| Formula | Space group | System | Functional | Remark | Result | measured |
|---|---|---|---|---|---|---|
| Cs$_{2}$NaInCl$_{6}$ (cesium sodium indium chloride) | Fm-3m, cubic | - | r2SCANh | - | average volume per atom 29.4 Å3/atom | - |
| WSSe | P-6m2, hexagonal | P-6m2 order with 0% unlike pairs | PET-OMAD-S+D3(BJ) (machine-learned potential) | - | average volume per atom 17.6 Å3/atom | - |
| CuGa$_{2}$PSe$_{2}$ | I-4m2, tetragonal | - | HSE12s | - | computed smallest valence-to-conduction band gap at the same k-point 1.507 eV; median ħω of optical transitions 5.754 eV | - |
| Pd$_{7}$Sn$_{3}$ | C2/m, monoclinic | - | r2SCAN+SOC | doubtful: it includes the strain energy of another functional's geometry | ΔH$_{f}$ -0.48 eV atom⁻¹ | - |
| Y2ZnSi | P4/mmm | - | DFT-r2SCAN | - | lowest zone-center optical phonon frequency (negative if imaginary) 70.97 1/cm | - |
| Al$_{5}$SiS$_{4}$ | I4/m, tetragonal | - | DFT-HSE06 | - | average DOS within approximately ±0.2 eV of the Fermi level 0.209 states/eV per atom | - |
| RhCo$_{3}$Ag$_{2}$ | Amm2, orthorhombic | - | BEEF-vdW | - | magnetic moment per atom 1.00 μB per atom | - |
| MoP$_{2}$ (molybdenum diphosphide) | C2/m, monoclinic | +1.2% uniaxial strain along [001] | DFT-HSE06 | - | computed band gap 0.00 eV | unstrained MoP2 (orthorhombic Cmc21): band gap 0 eV (metallic, no gap) |